Simulation summary

PtNi<sub>3</sub>Cu<sub>2</sub>Al<sub>4</sub> (P3m1) by SCAN -> density of states N(E) averaged over approximately E<sub>F</sub> ± 0.2 eV 0.497 states/eV per atom
TiSSe (P-3m1), -2% uniaxial strain along [1-100] by GFN1-xTB (tight binding) (remark: doubtful: it relaxed to a cell whose proportions differ from the given one's by over 8%) -> density of states N(E) averaged over approximately E<sub>F</sub> ± 0.2 eV 0.575 states/eV per atom, energy relative to the unstrained structure 1.668 meV per atom, σ (uniaxial, tension positive) -1.795 GPa
FeTaS<sub>2</sub>Te<sub>2</sub> (P-6m2) by rev-vdW-DF2 -> density of states N(E) averaged over approximately E<sub>F</sub> ± 0.2 eV 1.116 states/eV per atom, spin polarization near the Fermi level -10.23 %, maximum local spin moment 1.555 μB
HfTi<sub>3</sub>Si<sub>4</sub> (P2<sub>1</sub>/m), P21/m order with 40% unlike pairs by r²SCAN -> volume 15.3 A^3/atom
Pt2AuSn (Fm-3m), on the lattice of Ni2AuSn by r²SCAN -> density of states N(E) averaged over approximately E<sub>F</sub> ± 0.2 eV 0.321 states/eV per atom, average Fermi velocity 11.26 10⁵ m/s
Li<sub>5</sub>SbO<sub>5</sub> (C2/m), +3% uniaxial strain along [001] by GGA-PBE -> volume 10.6 A^3/atom; vs expt.: unstrained Li5SbO5 (C2/m): volume = 9.64 Å³/atom (diffraction)
PbHgSeTe (P3m1) by GGA-PBEsol -> formation energy per atom -0.15 eV per atom
Co<sub>2</sub>Ni<sub>3</sub>Si<sub>10</sub> (Immm), +0.8% uniaxial strain along [010] by GGA-PBEsol -> density of states N(E) averaged over approximately E<sub>F</sub> ± 0.4 eV 0.170 states/eV per atom, energy relative to the unstrained structure 0.436 meV per atom, σ (uniaxial, tension positive) 1.274 GPa